Computed values

Compound	Symmetry	Case	Method	Remark	Result	observed
PtSn$_3$Se$_4$S$_4$	C2/m, no. 12	-	GGA-PBEsol	-	energy of mixing ΔE$_{mix}$ (reference states: Sn$_3$PtS$_8$ and Sn$_3$PtSe$_8$, both in space group R$\bar{3}$m) 6.796 meV/atom	-
ZnHgCd$_4$Se$_3$Te$_3$	Cm, no. 8	-	GGA-PBEsol	-	average volume per atom 30.2 Å^3/atom	-
GaTlPAs	Pmm2, no. 25	-	GGA-PBEsol	-	unit cell dimension a 4.081 Å; lattice parameter b 4.123 Å; c-axis length 5.883 Å	-
tetragonal tin monoxide	-	2D slab, 1-layer slab	PBE+D3(BJ)	-	formation energy -1.24 eV per atom	-
zinc-blende hafnium nitride	-	point defect Ta$_{Hf}$, 1 out of 16	GGA-PBE	-	near-Fermi-level density of states (DOS, window half-width ≈ 0.4 eV) 0.343 states/eV per atom	-
FeI2	P-3m1	sheet, 3 layers	rev-vdW-DF2	-	work function Φ 5.15 eV	-
fluorite CdF2	Fm-3m	(111) surface, 19.0 Å film	HSE06@PBE	-	calculated minimum direct energy gap 5.283 eV	bulk CdF2 (Fm-3m): smallest direct gap = 8.7 eV
Pt$_2$BaS$_3$	P4$_1$2$_1$2, no. 92	point defect Sr$_{Ba}$, 1 out of 4	GGA-PBE	-	ΔE$_{sub}$ 0.34 eV	-
Sn$_3$ZrSe$_2$S$_6$	C2/m, no. 12	-	r²SCAN+D3(BJ)	-	directionally averaged hole effective mass (harmonic mean) 0.563 m_e; energy of mixing ΔE$_{mix}$ (reference states: ZrSn$_3$Se$_8$ and ZrSn$_3$S$_8$, both in space group P$\bar{3}$m1) 8.000 meV/atom	-
ZnMgSiGeO$_6$	R3, no. 146	-	rigid-ion Morse (force field)	-	elastic-constant Debye temperature T$_D$ 665.4 K	-
BiSbTa$_2$Se$_8$	-	2D slab	RPBE	-	near-Fermi-level density of states (DOS, window half-width ≈ 0.4 eV) 0.269 states/eV per atom	-
AlTi$_4$CN$_2$	P3m1, no. 156	-	PET-OMat-S (machine-learned potential)	-	formation energy -1.27 eV per atom	-
Ga3AlN3P	P3m1	Cd substituting for Ga (site 3 of 3), 1 in 12	GGA-PBEsol	-	unit cell dimension a 3.318 Å; c-axis length 11.24 Å; doped-site bond distance d$_{avg}$, averaged over the 3 nearest neighbours 2.194 Å; relative change in volume per atom 1.525 %	-
rutile-type chromium dioxide	-	-	GGA-PBEsol	-	near-Fermi-level density of states (DOS, window half-width ≈ 0.4 eV) 0.327 states/eV per atom; spin polarization near E$_F$ 95.39 %; largest atomic spin magnetic moment 2.064 μB	-
rock-salt MgS	Fm-3m	neutral Mg vacancy, 32-atom cell, Mg-rich	PBE+D3	doubtful: it includes the strain energy of another functional's geometry	defect formation enthalpy ΔH$_f$ 5.61 eV	-
Al$_3$P$_2$As	P1, no. 1	point defect Ge$_{As}$ (site 1 of 2), 1 out of 4	GGA-PBE	-	unit cell dimension a 3.909 Å; lattice parameter b 6.882 Å; c-axis length 10.51 Å; doped-site bond distance d$_{avg}$, averaged over the 4 nearest neighbours 2.478 Å; relative change in volume per atom 0.420 %	-
PbHCl (11$\bar{2}$0) surface	P6$_3$/mmc, no. 194	7.8 Å thick layer	PET-MAD-S 1.6 (machine-learned potential)	-	surface energy per unit area 0.21 J/m²	-
elpasolite ScNaCs$_2$F$_6$	-	-	GGA-PBEsol	-	average volume per atom 17.0 Å^3/atom	-
Al$_8$PbIn$_3$	P$\bar{3}$m1, no. 164	-	DFT-LDA	-	calculated band gap E$_g$ 0.00 eV	-
Au2BrCl	I41md	-	HSE06+D3(BJ)-ATM	-	calculated band gap E$_g$ 2.40 eV	-
Cd3S2Se	P3m1	-	GGA-PBEsol	-	unit cell dimension a 4.182 Å; c-axis length 20.52 Å	-
Ta$_2$RhAlO$_8$	Imm2, no. 44	-	MACE-MPA-0 (machine-learned potential)	-	elastic-constant Debye temperature T$_D$ 504.2 K	-
MgInAl2Si2	Pmn21	-	DFT-LDA	-	formation energy 0.04 eV per atom	-
CrTiC$_2$	R$\bar{3}$m, no. 166	neutral point defect V$_{Cr}$, periodic cell with 28 atoms	r²SCAN	-	near-Fermi-level density of states (DOS, window half-width ≈ 0.4 eV) 0.477 states/eV per atom	-